r²SCAN+rVV10 run on Hg₂TlKS₄ (space group I222, orthorhombic) finished: volume = 27.1 Å³ per atom
DFT (r2SCAN) run on In₂NiMg (space group Cmcm, orthorhombic) finished: volume = 19.1 Å³ per atom
DFT (r2SCAN) run on AlNdSrGeO₆ (space group P4₂/m, tetragonal) finished: volume = 10.8 Å³ per atom
DFT (r2SCAN) run on WSiP3 (space group R3m) finished: volume = 18.3 Å³ per atom
DFT (r2SCAN) run on Cu3Au-type Pt₃Hf finished: volume = 16.1 Å³ per atom; vs experiment: Pt3Hf (P63/mmc): volume 15.83 Å³/atom (diffraction)
DFT (PBEsol) run on Ni₃La₄ (space group I4̄3d, cubic) finished: volume = 23.6 Å³ per atom
r²SCAN+rVV10 run on BiAsO5 (space group Cc) finished: volume = 12.2 Å³ per atom
r²SCAN+rVV10 run on lithium thioantimonate (space group I4̄2m, tetragonal) finished: volume = 21.4 Å³ per atom
DFT (r2SCAN) run on Cu₈Ni₈Ca₆Si₇H (space group Fm3̄m, cubic) finished: volume = 13.8 Å³ per atom
DFT (r2SCAN) run on Pb₂Hf₄C₃ (space group P6̄m2, hexagonal) finished: volume = 17.1 Å³ per atom
DFT (r2SCAN) run on RhYGeO₅ (space group Pbam, orthorhombic) finished: volume = 11.3 Å³ per atom
r²SCAN+U+rVV10 run on TaCo₂SbO₆ (space group P2₁, monoclinic) finished: volume = 11.4 Å³ per atom
r²SCAN+rVV10 run on Al₃In₅Te₁₂ (space group P1, triclinic) finished: volume = 34.6 Å³ per atom
DFT (r2SCAN) run on BaHfS3 (space group Pnma) finished: volume = 24.6 Å³ per atom
r²SCAN+rVV10 run on Ta16W16O87Te (space group R3m) finished: volume = 15.6 Å³ per atom
DFT (r2SCAN) run on GaCuCs₂P₂ (space group P4₂/m, tetragonal) finished: volume = 29.4 Å³ per atom